With mBJ, we obtain for ordered Mg₀.₅Hg₀.₅Te₀.₇₅Se₀.₂₅ (space group Fmm2, no. 42) a mean electron mass of 0.15 m_e.
With GW (G0W0@r2SCAN), we obtain for B5P2AsBi2 (space group C2) a theoretical band gap of 1.49 eV.
Calculations on ordered Ta₂W₀.₅Mo₀.₅Ag (space group Amm2, no. 38) (at the lattice parameters of Ta₄WMoRu₂) with LAK yield a density of states within about 0.2 eV of the Fermi level of 0.712 states/eV per atom.
Calculations on TiVW (space group P4/nmm, no. 129) with r²SCAN yield a theoretical band gap of 0.00 eV.
Calculations on NaLaHfSnO₆ (space group R3, no. 146) with r²SCAN yield a static permittivity of 43.5.
Calculations on NbCu₂Al₃ (space group P4/mmm, no. 123) with PET-OMAD-S (machine-learned potential) yield a volume of 14.1 Å³/atom.
With r²SCAN, we obtain for ordered Ge₀.₅Si₀.₅C (space group R3m, no. 160) (pressurized to 10 GPa) a lattice constant a of 3.102 Å, a lattice constant c of 15.91 Å, a density of 4.685 g/cm³, a mean distance to the nearest neighbour of 1.749 Å, a shortest distance from Si to its first shell of neighbours of 1.897 Å and a longest distance from Si to its first shell of neighbours of 1.897 Å.
With HSE, we obtain for Pb₄CdTe₅ (space group I4/mmm, no. 139) a volume of 33.4 Å³/atom.
Calculations on Cd4ZnSeTe4 (space group I-4m2) with GGA-PBEsol yield an energy of formation of -0.41 eV/atom.
Calculations on InSc₃Ag₂ (space group P4/mmm, no. 123) with GGA-PBEsol yield a density of states within about 0.2 eV of the Fermi level of 0.873 states/eV per atom, a shear modulus (Hill average) of 34.54 GPa, a Young's modulus (Hill average) of 91.35 GPa, an elastic constant C11 of 109.9 GPa, an elastic constant C12 of 70.36 GPa and an elastic constant C13 of 76.62 GPa.
With OFR2, we obtain for Ti₃Mo (space group Amm2, no. 38) an energy of formation of -0.01 eV/atom.
With GGA-PBEsol, we obtain for Mg₂SiO₄ (space group Cmc2₁, no. 36) (pressurized to 5 GPa) (remark: without LO-TO splitting) a top optical phonon of 897 cm-1. As measured, Mg2SiO4 (spinel, Fd-3m) at ambient pressure has a highest zone-centre phonon of 837 cm⁻¹ (powder, micro-Raman).
Calculations on Mg2Zn3STe4 (space group R3m) with r²SCAN yield a hole mass (harmonic mean over directions) of 0.329 m_e.
Calculations on Ba₂SrO₃ (space group Immm, no. 71) with rigid-ion Morse (force field) yield a lowest optical phonon at the zone centre (negative if imaginary) of 86.94 cm⁻¹.
With r²SCAN, we obtain for Li₃AlGa₂O₆ (space group C2/m, no. 12) a bulk modulus of 146 GPa.
With r²SCAN, we obtain for MgTe (space group F-43m) (+2% uniaxial strain along [001], other dimensions held) a static permittivity of 7.4. When unstrained MgTe (β, wurtzite, P63mc) is measured, the static permittivity is 6.1.
With GGA-PBEsol, we obtain for Cd₂Zn₄SeTe₅ (space group P3m1, no. 156) (remark: without LO-TO splitting) a top optical phonon of 218 cm-1.
Calculations on YLaIrZn (space group F4̄3m, no. 216) with HSE yield an energy of formation of -0.57 eV/atom.
With r2SCAN+SOC, we obtain for Sr₂AgAu₃Al₆ (space group P6̄m2, no. 187) a theoretical band gap of 0.00 eV.
Calculations on As₂Se₃ (space group R3̄m, no. 166) (under biaxial strain of +1.2% in the (0001) plane) with optPBE-vdW yield an energy relative to the unstrained cell of 2.191 meV/atom and a mean in-plane stress, positive in tension of 1.210 GPa.
Calculations on TaWMo (space group Amm2, no. 38) with SevenNet-0 (machine-learned potential) yield a volume of 16.7 Å³/atom.
With rigid-ion Morse (force field), we obtain for Ba₃Sc₄O₉ (space group R3̄, no. 148) a lowest optical phonon at the zone centre (negative if imaginary) of 58.44 cm⁻¹.
With PET-MAD-S 1.6 (machine-learned potential), we obtain for AgAuCuSbSe₄ (space group I4̄, no. 82) a highest zone-centre vibration of the computed cell of 193.3 cm⁻¹ and an energy of mixing from Ag2CuSbSe4 and Au2CuSbSe4 in the I-42m structure of 2.475 meV/atom.
Calculations on Ti2Mo2Pt (space group I4/mmm) with GGA-PBEsol yield a resistivity from phonons at 300 K (in the basal plane) of 17.96 μΩ cm, a resistivity from phonons at 300 K (along c) of 31.43 μΩ cm, an electron-phonon coupling constant λ of 0.436 and an electrons' mean free path at 300 K of 7.569 nm.